At the r²SCAN+D3(BJ) level, the (11-20) surface of Ca2Zn2SiGe [P-6m2] (4.2 Å film) shows an electron affinity of 3.15 eV. At the rev-vdW-DF2 level, neutral antisite As on the S sublattice in As2SSe2 [R-3m, rhombohedral] (35-atom cell, chemical potentials of the pure elements) shows a formation enthalpy of 1.21 eV. At the vdW-DF2 level, a (11-20)-oriented surface of hcp tin [P63/mmc, hexagonal] (t_film = 6.7 Å) shows a theoretical band gap of 0.00 eV. When bulk Sn (Fd-3m) is measured, the band gap is 0 eV (at an unstated temperature). At the PET-OMAD-S (machine-learned potential) level, NbSeTe [R3m, rhombohedral] (remark: doubtful: it includes the strain energy of another functional's geometry) shows a formation energy of -0.67 eV per atom. According to PET-OMat-S (machine-learned potential), W4SiSe7 [C2/m] (middle pair) (remark: doubtful: it includes the strain energy of another functional's geometry) has an E_int of the pair (< 0 for attraction) of -1.216 eV. At the r²SCAN+SOC level, a (101)-oriented surface of ordered Ta2Ge0.5Si0.5 [P4/mcc, tetragonal] (t_film = 5.9 Å) shows a WF of 3.95 eV. According to GAM, NbMoCr4 [F-43m, cubic] has a DOS near EF (about ±0.4 eV) of 1.352 states/eV per atom. At the GGA-PBEsol level, Hf4AlP [P4/mcc] shows an elastic modulus C33 of 243.6 GPa, an elastic modulus C44 of 109.4 GPa, a ν (Hill average) of 0.241, a longitudinal sound velocity vl (polycrystalline) of 4.659 km/s, an isotropic aggregate VS of 2.723 km/s and a Debye temperature from elastic constants of 340.4 K. According to r²SCAN+D3(BJ), a (11-20)-oriented surface of Ca2MgO3 [P-3m1, trigonal] (t_film = 9.7 Å) has an electron affinity of 1.13 eV. At the HSE level, ZrMo2B4 [Immm, orthorhombic] (remark: doubtful: it includes the strain energy of another functional's geometry) shows a formation energy of -0.71 eV per atom. At the HSEsol level, Na incorporated on the Ba sublattice in Ba2Nb5O9 [P4/mmm, tetragonal] (site fraction 1/4) shows a DOS near EF (about ±0.4 eV) of 0.113 states/eV per atom. According to PET-OMat-S (machine-learned potential), Cs3RbIr2Cl2Br10 [Pmm2] has a shear modulus (VRH average) of 4.66 GPa, an E_Hill of 11.93 GPa, a max. Γ phonon freq. (computed cell) of 288.5 cm^-1, a ΔH_mix relative to Cs2IrClBr5 (I4mm) and Rb2IrClBr5 (I4mm) of 0.967 meV/atom, a ν (Hill average) of 0.280 and a longitudinal sound velocity vl (polycrystalline) of 1.838 km/s. At the r²SCAN level, Ca incorporated on the Mg sublattice in SrMg2AuGa [I4mm, tetragonal] (site fraction 1/10) shows a substitution energy of 0.17 eV. At the AK13 level, a neutral F vacancy (next to 1 Cs and 5 Rb) in ordered Cs0.2Rb0.8F [C2/m, monoclinic] (calculated in a cell of 30 atoms) shows a total spin moment ms of the cell of 0.999 Bohr magnetons and a maximum local spin moment of 0.012 Bohr magnetons. According to GGA-PBEsol, Ta incorporated on the Nb sublattice in Ti3NbN4 [Pm-3m, cubic] (site fraction 1/4) has a DOS near EF (about ±0.4 eV) of 0.432 states/eV per atom. At the r²SCAN+D4 level, Rb2CaZn2Se3S [Cm, monoclinic] (remark: doubtful) shows a hole eff. mass (directional harmonic avg.) of 0.801 mₑ.